Calculated properties

[WC] zinc-blende mercury selenide [F4̄3m, #216], (110) surface, 6.6 Å film (remark: doubtful: it includes the strain energy of another functional's geometry): surface energy σ = 0.28 J/m2
[LDA] MnZnS2, (110) film, about 7 Å thick ({100} on the underlying cubic axes), with Ba for the outermost Mn: magnetic moment per atom = 0.37 μB per atom
[PBE0@PBE] WZ aluminum arsenide, (112̄0) surface, 12.0 Å film: calculated lowest direct bandgap = 2.920 eV; vs expt.: bulk AlAs (zincblende, F-43m): smallest direct gap 3.03 eV (300 K, excitonic gap, high impurity content, photoluminescence)
[GGA-PBEsol] Ge₄H, freestanding sheet, with Cl for the outermost H: calculated lowest direct bandgap = 0.187 eV
[SCAN] Li3Bi [P63/mmc], (0001) surface, 12.7 Å film: electron affinity (EA) = 2.14 eV
[LDA] Ga3AlN4 [P3m1], (11-20) surface, 7.9 Å film: ionization potential (IP) = 6.08 eV
[GGA-PBEsol] AgO (silver(II) oxide) [P4₂/mmc, #131] (remark: doubtful): E_form = -0.16 eV per atom; vs expt.: Ag2O2 (P21/c): formation enthalpy -5.8 kcal/mol (298 K)
[r²SCAN] Sr₂CuO₃ (distrontium cuprate) [Immm, #71]: atomic volume = 14.5 A^3/atom; vs expt.: volume 14.54 Å³/atom (diffraction)